{"formula": "C4H3IN2", "sg": "Pnma", "xc": "PBEsol+D3(BJ)", "remark": "doubtful: it includes the strain energy of another functional's geometry", "formation energy from the elements [eV/atom]": 0.0}
{"formula": "YC (yttrium monocarbide)", "sg": "Cmcm", "xc": "GGA-PBEsol", "electronic density of states near the Fermi level (within about 0.2 eV) [states/eV per atom]": 0.439, "average v_F [10⁵ m/s]": 4.776}
{"formula": "Li2SnF6", "sg": "P321", "xc": "GGA-PBEsol", "V/N [Å³ per atom]": 12}
{"formula": "DyCu2Pb", "sg": "Fm-3m", "xc": "HSE", "calculated energy gap [eV]": 0.0}
{"formula": "La2VNiO6", "sg": "R-3", "case": "+0.5% biaxial strain in the (0001) plane", "xc": "r²SCAN", "remark": "not the ground state", "strain along the (0001) plane normal [%]": -0.421}
{"formula": "WSi4C5", "sg": "R3m", "xc": "r²SCAN", "formation energy from the elements [eV/atom]": -0.1}
{"formula": "BiSeBr (bismuth selenobromide)", "sg": "P21/m", "xc": "MVS", "median photon energy of the optical transitions [eV]": 5.043}
{"formula": "Co2PdPtMn8", "sg": "C2/m", "xc": "MACE-MPA-0 (machine-learned potential)", "remark": "without LO-TO splitting", "highest-frequency Γ mode without LO–TO splitting [cm-1]": 207}
{"formula": "ordered GeCdS0.5Te1.5", "sg": "P4/mmm", "xc": "vdW-DF2", "V/N [Å³ per atom]": 30}
{"formula": "wolframite indium tantalate", "case": "-2% uniaxial strain along [100]", "xc": "GGA-PBEsol", "V/N [Å³ per atom]": 12, "experiment": "unstrained InTaO4 (P2/c): volume 11.98 Å³/atom (diffraction)"}
{"formula": "CsInVCl6", "sg": "P312", "case": "spins up-up-down-down", "xc": "r2SCANh", "max. atomic spin moment m_s [Bohr magnetons]": 2.604, "ΔE vs. the state converged from a ferromagnetic initial guess [meV per V atom]": -0.020}
{"formula": "InB4PSb4", "sg": "I-4", "xc": "MACE-MPA-0 (machine-learned potential)", "modulus of rigidity (Hill average) [GPa]": 32.36, "E_VRH [GPa]": 86.95, "C11 [GPa]": 126.5, "C12 [GPa]": 76.60, "C13 [GPa]": 75.13, "C33 [GPa]": 126.2}
{"formula": "BaIn4O7", "sg": "Pmmn", "xc": "PBE0", "calculated minimum direct band gap [eV]": 3.705, "median photon energy of the optical transitions [eV]": 10.41}
{"formula": "PbGeSi4N8", "sg": "I-4", "xc": "PET-OMat-S (machine-learned potential)", "modulus of rigidity (Hill average) [GPa]": 110.0, "E_VRH [GPa]": 279.5, "C11 [GPa]": 315.4, "C12 [GPa]": 136.5, "C13 [GPa]": 159.8, "C33 [GPa]": 285.1}
{"formula": "La2Y3ScO9", "sg": "P3m1", "xc": "r²SCAN", "effective mass of electrons [m0]": 1.70}
{"formula": "In3GaAl2As6", "sg": "Cm", "xc": "TPSS", "formation energy from the elements [eV/atom]": -0.3}
{"formula": "Mg3SnF2", "sg": "Cmcm", "case": "at 1 GPa", "xc": "r²SCAN", "V/N [Å³ per atom]": 16}
{"formula": "LiNbO3-type ZnGeO3", "sg": "R3c", "xc": "TASK", "lowest photon energy hν with α ≥ 10 μm⁻¹ [eV]": 4.972, "R at 589 nm [%]": 9.818, "real refractive index (589 nm)": 1.913, "extinction coefficient k at 589 nm": 0.000, "real refractive index (193 nm)": 2.131, "extinction coefficient k at 193 nm": 0.278}
{"formula": "ordered ZnS0.5Se0.5", "sg": "R3m", "xc": "HSE06@PBE", "calculated energy gap [eV]": 2.5}
{"formula": "Pb2ScNbO6 (lead scandium niobate)", "sg": "C2/m", "xc": "MACE-MPA-0 (machine-learned potential)", "min. optical phonon freq. at Γ (imag. as negative) [cm-1]": -54.99}
{"formula": "KCeRu2O6", "sg": "P4/mmm", "xc": "SevenNet-l3i5 (machine-learned potential)", "V/N [Å³ per atom]": 12}
{"formula": "IrNi5", "sg": "P-62m", "case": "+0.75% biaxial strain in the (0001) plane", "xc": "GGA-PBEsol", "electronic density of states near the Fermi level (within about 0.2 eV) [states/eV per atom]": 1.603, "spin polarization around the Fermi energy [%]": -56.04, "max. atomic spin moment m_s [Bohr magnetons]": 0.706, "E(ε) − E(0) [meV atom⁻¹]": 1.657, "direction-averaged in-plane stress σ_ip (positive for tension) [GPa]": 3.202}
{"formula": "NbPt3", "sg": "Pmmn", "case": "+1% biaxial strain in the (100) plane", "xc": "rSCAN", "electronic density of states near the Fermi level (within about 0.2 eV) [states/eV per atom]": 0.563}
{"formula": "Cu3Al3SiSe8", "sg": "P-4", "xc": "GGA-PBEsol", "calculated energy gap [eV]": 1.3}
{"formula": "Ni6PtPd", "sg": "Fm-3m", "xc": "PBEsol+DMFT", "largest screened d-shell local moment in the paramagnetic phase [Bohr magnetons]": 0.364, "largest instantaneous d-electron local moment [Bohr magnetons]": 1.049, "QP mass enhancement": 2.245}
{"formula": "B-tantalum pentoxide", "case": "+1.5% uniaxial strain along [100]", "xc": "evGW0@r2SCAN", "calculated energy gap [eV]": 4.8, "experiment": "unstrained Ta2O5 (Amm2): band gap 4.0 eV (powder, diffuse reflectance)"}
{"formula": "Mo6PtNi2", "sg": "P-3m1", "xc": "PBEsol+SOC", "electronic density of states near the Fermi level (within about 0.2 eV) [states/eV per atom]": 1.075}
{"formula": "8H-zinc sulfide", "case": "+1.2% biaxial strain in the (11-20) plane", "xc": "GGA-PBEsol", "V/N [Å³ per atom]": 20, "experiment": "unstrained ZnS (8-layer polytype, P63mc): volume 19.71 Å³/atom (diffraction)"}
{"formula": "Nb3W6Mo2", "sg": "C2/m", "xc": "PET-OMat-S (machine-learned potential)", "V/N [Å³ per atom]": 17}
{"formula": "CdGeCl6", "sg": "R-3", "xc": "SevenNet-0+D3(BJ) (machine-learned potential)", "V/N [Å³ per atom]": 23}
{"formula": "CoCu2Al2", "sg": "Imm2", "xc": "r²SCAN", "ρ [g/cm^3]": 6.469, "⟨d_NN⟩ [Å]": 2.454, "a-axis lattice constant [Å]": 2.776, "b [Å]": 3.384, "c-axis lattice parameter [Å]": 13.11, "mean distance between the Cu site and its first-shell neighbors [Å]": 2.660}
{"formula": "PdGeSe4", "sg": "P2/m", "case": "+3% biaxial strain in the (100) plane", "xc": "rev-vdW-DF2", "electronic density of states near the Fermi level (within about 0.2 eV) [states/eV per atom]": 0.341, "E(ε) − E(0) [meV atom⁻¹]": 16.12, "direction-averaged in-plane stress σ_ip (positive for tension) [GPa]": 3.729}